Simulation summary

Crystal  Space group  System  observed  Theory  Remark  Highest phonon wavenumber at q = 0 (without LO–TO splitting) [1/cm]
K2TlBiI4Br2  #1  -  -  PBEsol  without LO-TO splitting  130
Mg6Se2TeS3  #1  -  -  r2SCAN  without LO-TO splitting  342
Fe2PtPd  P4/mmm  -  -  HSE06  without LO-TO splitting  241
Ru3InSi2  #123  -  -  PET-MAD-S 1.6 (machine-learned potential)  without LO-TO splitting  384
CuAu-type MnRh  -  -  -  r2SCAN  without LO-TO splitting  233
Ta2Pt  I4/mmm  -  -  HSE12s  without LO-TO splitting  179
K5ClI4  Immm  -  -  r2SCAN  without LO-TO splitting  145
CdBr3  #5  -  -  HSE06  without LO-TO splitting  195
3R-molybdenum disulphide  -  uniaxially strained by +2% along [1-100], zero transverse strain  unstrained MoS2 (P63/mmc): highest zone-centre phonon 470 cm⁻¹ (300 K, infrared reflectivity)  LDA  without LO-TO splitting  466
Sn2Pb2SSe2Te  #25  -  -  PBEsol  without LO-TO splitting  182
In6PAs4Sb  #156  -  -  PET-MAD-S 1.6 (machine-learned potential)  without LO-TO splitting  302
GaSc2AlN4  #47  -  -  SevenNet-0 (machine-learned potential)  without LO-TO splitting  742